Crystal, Space group, Case, Functional, Remark, Result, experiment
CaMg3La2Pt4, "C222, #21", -, revTPSS, doubtful: it includes the strain energy of another functional's geometry, enthalpy of formation -0.72 eV atom⁻¹, -
LiSrCrF6, "P312, #149", "neutral Cr self-interstitial (Cr_i), 27-atom cell", r2SCAN, -, total spin magnetic moment of the cell 15 μB; maximum site-projected spin moment 3.605 μB, -
Sr2OsH6, "Fm-3m, #225", -, LDA, -, computed widest DOS gap near the Fermi level EF 2.259 eV; computed electronic gap between occupied and empty levels 2.259 eV, -
(001) Ca2W2N5 surface, "C2/m, #12", 5.7 Å film, HSE06, -, mean density of states in a window of roughly ±0.2 eV centred on EF 0.226 states/eV per atom, -
(110) TaPd5Al4 surface, "P4/mmm, #123", 8.4 Å film, PBEsol, -, work function Φ 4.72 eV, -
Sc4TlIn3Se8, "R-3m, #166", -, PBEsol, -, "c44 31.80 GPa; maximum phonon frequency at Γ (simulation cell) 270.0 cm-1; mixing energy relative to ScInSe2 and ScTlSe2 in the R-3m structure 0.824 meV atom⁻¹; ν (Hill average) 0.254; speed of sound (longitudinal, polycrystalline) 3.862 km s⁻¹; transverse sound velocity vt of the polycrystalline aggregate 2.219 km s⁻¹", -
ordered W0.5Mo1.5CuAl5, "Cmmm, #65", "neutral W-on-Mo antisite (WMo) (next to 12 Al), 32-atom cell", rev-vdW-DF2, -, mean density of states in a window of roughly ±0.4 eV centred on EF 0.185 states/eV per atom, -
ordered MoSe1.5Te0.5, "P3m1, #156", "Zr replacing Mo (ZrMo) (next to 3 Se and 3 Te), 1 in 8", rev-vdW-DF2, "doubtful: the moment doesn't fit the electron count, so bands are partly filled on this k-mesh", computed widest DOS gap near the Fermi level EF 0.334 eV; computed electronic gap between occupied and empty levels 0.000 eV, "MoSe1.5Te0.5 (alloy, P63/mmc): optical gap = 1.42 eV (1 layer, photoluminescence peak)"
BaZnSi, "P6_3/mmc, #194", -, PBEsol, -, enthalpy of formation -0.40 eV atom⁻¹, -
ordered In0.25Al0.75P, "R3m, #160", -, GW (G₀W₀@PBEsol), -, computed widest DOS gap near the Fermi level EF 1.708 eV; computed electronic gap between occupied and empty levels 1.708 eV, -
Zr5Al2Sn, "Fmmm, #69", -, r2SCAN, -, a-axis lattice constant 10.44 Å; b-axis length 10.45 Å; cell parameter along the c axis 12.55 Å, -
WIr2Co, "Ama2, #40", -, PBEsol, -, mean density of states in a window of roughly ±0.4 eV centred on EF 0.703 states/eV per atom; spin polarisation near the Fermi level 1.06 %; maximum site-projected spin moment 0.225 μB, -
(110) Ti3Ru surface, "Fm-3m, #225", 8.8 Å film, r2SCAN, -, surface energy σ 2.08 J m-2, -
(110) Fe2CoPd3 surface, "P4/mmm, #123", 7.5 Å film, PBEsol, -, mean density of states in a window of roughly ±0.2 eV centred on EF 0.965 states/eV per atom; spin polarisation near the Fermi level -75.86 %; maximum site-projected spin moment 3.156 μB, -
Au2AgZn, -, "(110) thin film, about 10 Å thick, with Cd for the outermost Ag", HSE06, doubtful, mean density of states in a window of roughly ±0.2 eV centred on EF 0.271 states/eV per atom, -
(10-10) Mg5Bi surface, "P-62m, #189", 4.8 Å film, AM05, doubtful: it includes the strain energy of another functional's geometry, surface energy σ 0.85 J m-2, -
chromium diphosphide, -, "(100) thin film, about 7 Å thick, with Mo for the outermost Cr", PBEsol, -, work function Φ 4.55 eV, -
RhPdCuIn, "F-43m, #216", "Ru replacing Rh (RuRh), 1 in 8", r2SCAN+D3(BJ)-ATM, -, mean density of states in a window of roughly ±0.4 eV centred on EF 0.438 states/eV per atom, -
Mg3TiRh4, "P4/mmm, #123", -, PBEsol, -, V/N 14.4 Å^3/atom, -
trilithium tantalate, "P2/c, #13", "neutral vacancy on the Li sublattice (VLi) (site 4 of 6), 48-atom cell", r2SCAN+SOC, -, computed widest DOS gap near the Fermi level EF 4.476 eV; computed electronic gap between occupied and empty levels 0.373 eV, "undoped Li3TaO4 (alloy, Fm-3m): band gap = 4.65 eV"
ZrTiAs2Te2, Imm2, "(100) surface, 3.6 Å film", LDA, doubtful: it includes the strain energy of another functional's geometry, surface energy σ 1.00 J m-2, -
Ir2Si, "Pnma, #62", "Ru replacing Ir (RuIr) (site 1 of 2), 1 in 16", r2SCAN, -, mean density of states in a window of roughly ±0.4 eV centred on EF 0.430 states/eV per atom, -
W2CoPt, "I4/mmm, #139", -, r2SCAN+rVV10, -, mean density of states in a window of roughly ±0.2 eV centred on EF 0.650 states/eV per atom; average Fermi velocity 5.011 10⁵ m/s, -
L21 FeCo2Ge, -, -, LDA, -, mean density of states in a window of roughly ±0.4 eV centred on EF 1.235 states/eV per atom; spin polarisation near the Fermi level -65.86 %; maximum site-projected spin moment 2.547 μB, -